Calculated properties

DFT-PBEsol run on PbNa2GeTe3Se (space group Cm) (remark: doubtful) finished: static dielectric constant = 29.3
PBEsol+D3(BJ) run on AlIn3P3As (space group Amm2), +2.4% biaxial strain in the (010) plane, other dimensions held finished: calculated band gap E_g = 0.41 eV
PET-MAD-S 1.6 (machine-learned potential) run on KRbSeS (space group P3m1) finished: Hill-averaged shear modulus G_H = 10.72 GPa, VRH-averaged elastic modulus E = 26.69 GPa, stiffness matrix element C11 = 35.48 GPa, stiffness matrix element C12 = 17.20 GPa, stiffness matrix element C13 = 6.48 GPa, stiffness matrix element C33 = 29.29 GPa
DFT-r2SCAN run on Cu2CdGeS4 (space group I-42m) finished: enthalpy of formation = -0.54 eV per atom
DFT-r2SCAN run on ZnAl2SnO6 (space group R3) (remark: without LO-TO splitting) finished: ω_max(Γ) = 707 cm⁻¹
SOGGA run on VSnAsO6 (space group P312) (remark: not the ground state) finished: DOS near E_F (about ±0.2 eV) = 0.427 states/eV per atom, spin polarisation of the electronic states near the Fermi level = 81.76 %, largest on-site spin moment = 1.433 Bohr magnetons
DFT-PBEsol run on Pt3Co3MoCr2Ta3 (space group P-1) finished: average bond length from Cr to its 12 closest atoms = 2.677 angstrom
PET-OMat-S (machine-learned potential) run on Fe2CoPtNi2 (space group P4mm), -1.6% biaxial strain in the (110) plane finished: strain energy E_s = 3.794 meV/atom, ⟨σ_∥⟩ (tension positive) = -3.291 GPa
DFT-PBEsol run on In5GaAs2Sb4 (space group Cm) finished: Hill-averaged shear modulus G_H = 23.18 GPa, VRH-averaged elastic modulus E = 59.79 GPa, Poisson's ratio (Hill) = 0.289, Vickers hardness predicted by an empirical model = 3.501 GPa, longitudinal sound speed in the polycrystalline material = 3.720 km s⁻¹, transverse sound velocity v_t of the polycrystalline aggregate = 2.025 km s⁻¹
DFT-r2SCAN run on HfZnLa2O6 (space group R-3) finished: calculated minimum direct band gap = 4.438 eV
DFT-PBEsol run on Sc4CaSrO8 (space group F-43m) finished: static dielectric constant = 19.1
HSE03 run on L12 Rh3Ti, +3% uniaxial strain along [111] finished: DOS near E_F (about ±0.2 eV) = 0.670 states/eV per atom, Fermi-surface average of v_F = 5.138 10⁵ m/s, strain energy E_s = 16.25 meV/atom, axial stress under uniaxial loading (tensile positive) = 12.31 GPa
PET-OMat-S (machine-learned potential) run on Ni2P (space group Fm-3m) finished: cell volume per atom = 12.0 Å^3/atom; vs observed: Ni2P (P-62m): volume 11.17 Å³/atom (diffraction)
DFT-PBEsol run on MgScPt (space group Cmcm) finished: lowest optical-branch frequency at the BZ center (negative for an imaginary mode) = 67.71 cm⁻¹
DFT-r2SCAN run on InYAg2I6 (space group R3) finished: cell volume per atom = 38.0 Å^3/atom
SCAN run on Mg5SrN2Sb2 (space group I4/mmm) finished: cell volume per atom = 18.2 Å^3/atom
r2SCAN-L run on AlPtTi (space group P63/mmc), +1.2% uniaxial strain along [11-20] finished: DOS near E_F (about ±0.2 eV) = 0.667 states/eV per atom
r2SCAN+rVV10 run on Cd5SrO6 (space group C2/m) finished: enthalpy of formation = -1.60 eV per atom
DFT-PBEsol run on PdMo (space group Pmma) finished: transverse sound velocity v_t of the polycrystalline aggregate = 3.127 km s⁻¹, elastic Debye temperature θ_D = 425.2 K
PET-OMat-S (machine-learned potential) run on NiPtCo2 (space group I4/mmm), -1% biaxial strain in the (100) plane (remark: without LO-TO splitting) finished: ω_max(Γ) = 246 cm⁻¹
DFT-PBEsol run on Cs2Li4BrCl5 (space group I-42m) (remark: doubtful) finished: hole conductivity effective mass (directional harmonic mean) = 1.936 m_e
DFT (LDA) run on BiCs2Rb (space group Fm-3m) finished: K_0 = 13 GPa
DFT-r2SCAN run on Al2In2CaBaTe8 (space group P422), -3% biaxial strain in the (001) plane, other dimensions held finished: strain energy E_s = 12.21 meV/atom, ⟨σ_∥⟩ (tension positive) = -1.956 GPa
DFT-r2SCAN run on Hf2Zr2CN3 (space group Pmmm) finished: a-axis lattice constant = 3.247 angstrom, lattice constant b = 4.573 angstrom, c-axis lattice parameter = 6.503 angstrom, D_calc = 10.21 g cm⁻³, mean distance to the closest neighbouring atom = 2.279 angstrom